Computed values

We ran HSE06 on wurtzite CdS [P6$_{3}$mc, #186] and found that its calculated band gap is 2.2 eV. In experiments on it, the band gap is 2.4 eV (295 K).
We ran PBE on cubic Fe$_{2}$Ni [Fd$\bar{3}$m, #227] and found that its magnetic moment per atom is 1.7 μ_B/atom.
When monoclinic MgCdZnO$_{3}$ [Cm, #8] (-1.5% (001) biaxial strain) is calculated with PBE, the strain energy is 2.856 meV per atom and the mean in-plane stress σ$_{∥}$ (positive = tensile) is -2.115 GPa.
When trigonal Cu$_{2}$ZrSb$_{2}$ [P$\bar{3}$m1, #164] is calculated with PET-OMAD-S (machine-learned potential) (remark: without LO-TO splitting), the highest-frequency Γ mode without LO–TO splitting is 227 cm⁻¹.
We ran PBEsol on tetragonal HfZrMoN$_{3}$ [I4mm, #107] (remark: doubtful) and found that its density of states N(E) averaged over approximately E$_{F}$ ± 0.2 eV is 0.406 states/eV per atom.
We ran PBE on tetragonal AlGaBi$_{2}$ [P4/mmm, #123] (remark: doubtful) and found that its avg. Fermi velocity v$_{F}$ is 8.239 10⁵ m/s.
When cubic Ba$_{2}$ZrTiO$_{6}$ [Fm$\bar{3}$m, #225] (P = 7.5 GPa) is calculated with LDA, the hole conductivity effective mass (directional harmonic mean) is 1.139 m₀.
When monoclinic Nb$_{2}$W$_{2}$SSe$_{7}$ [Pm, #6] is calculated with LDA, the density of states N(E) averaged over approximately E$_{F}$ ± 0.4 eV is 0.451 states/eV per atom.
When rhombohedral BaTiO$_{3}$ is calculated with r2SCAN, the V/N is 13 A^3/atom. In the lab, it shows a volume of 12.83 Å³/atom (diffraction).
We ran r2SCAN on TiGeSi2O8 [P3m1] (at 15 GPa) (remark: doubtful) and found that its hole conductivity effective mass (directional harmonic mean) is 1.752 m₀.
When Li2TaNbO6 [R3] (at 6 GPa) is calculated with GLLB-SC (remark: doubtful), the electron effective mass is 1.45 m₀.
We ran PBE on tetragonal Tm$_{2}$NiAu$_{4}$In$_{4}$ [P4/mmm, #123] and found that its V/N is 22 A^3/atom.
When trigonal Ti$_{2}$HfCN$_{2}$ [P3m1, #156] is calculated with PET-OMAD-S (machine-learned potential), the shear modulus (VRH average) is 168.8 GPa, the Hill-averaged Young's modulus is 413.0 GPa, the elastic stiffness coefficient c$_{11}$ is 464.6 GPa, the elastic stiffness coefficient c$_{12}$ is 125.4 GPa, the elastic stiffness coefficient c$_{13}$ is 157.1 GPa and the elastic stiffness coefficient c$_{33}$ is 430.6 GPa.
We ran r2SCAN on tetragonal NbWO$_{5}$ [I4mm, #107] and found that its formation enthalpy is -2.4 eV per atom.
When orthorhombic Ag$_{6}$ZnSn [Pmm2, #25] (-1.2% (100) biaxial strain) is calculated with AM05, the density of states N(E) averaged over approximately E$_{F}$ ± 0.2 eV is 0.318 states/eV per atom.
When monoclinic KFeCl$_{4}$ [P2$_{1}$/c, #14] (spin polarization neglected) is calculated with PBE0 (remark: doubtful: the run may have ended in a false, metastable or unconverged electronic or spin state), the calculated lowest direct band-gap energy E$_{dir}$ is 3.173 eV.
We ran GW (G0W0@PBE) on orthorhombic PbBr$_{2}$ [Cmce, #64] (+3% (001) biaxial strain) and found that its calculated band gap is 3.6 eV. Experimentally, unstrained PbBr2 (Pnma) has a band gap of 4.1 eV (8 K, two-photon excitation spectroscopy).
When rhombohedral CdHg$_{4}$S$_{5}$ [R3m, #160] is calculated with MACE-MPA-0 (machine-learned potential), the V/N is 27 A^3/atom.
When rhombohedral Co$_{2}$Cu$_{3}$ [R$\bar{3}$m, #166] (-0.5% (0001) biaxial strain) is calculated with PET-OMat-S (machine-learned potential), the V/N is 11 A^3/atom.
When monoclinic SnGe$_{2}$SiO$_{8}$ [C2, #5] is calculated with PET-OMat-S (machine-learned potential), the shear modulus (VRH average) is 21.42 GPa, the Hill-averaged Young's modulus is 43.89 GPa, the ν$_{H}$ is 0.024, the polycrystalline P-wave velocity is 3.518 km s⁻¹, the transverse acoustic velocity v$_{T}$ in polycrystalline form is 2.457 km s⁻¹ and the Debye temperature from elastic wave velocities is 312.9 K.
When ScInN2 [P-6m2] is calculated with PET-OMat-S (machine-learned potential) (remark: without LO-TO splitting), the highest-frequency Γ mode without LO–TO splitting is 529 cm⁻¹.
When tetragonal Pb$_{2}$ZrTiO$_{6}$ [P4/mmm, #123] is calculated with LDA, the electron effective mass is 0.74 m₀.
We ran HSE06 on trigonal Al$_{2}$NP [P3m1, #156] and found that its calculated lowest direct band-gap energy E$_{dir}$ is 0.180 eV.
When anatase HfO2 [I41/amd] is calculated with GW (G0W0@PBEsol), the calculated lowest direct band-gap energy E$_{dir}$ is 6.743 eV. In the lab, HfO2 (monoclinic, P21/c) shows a smallest direct gap of 5.61 eV (powder, 300 K, diffuse reflectance).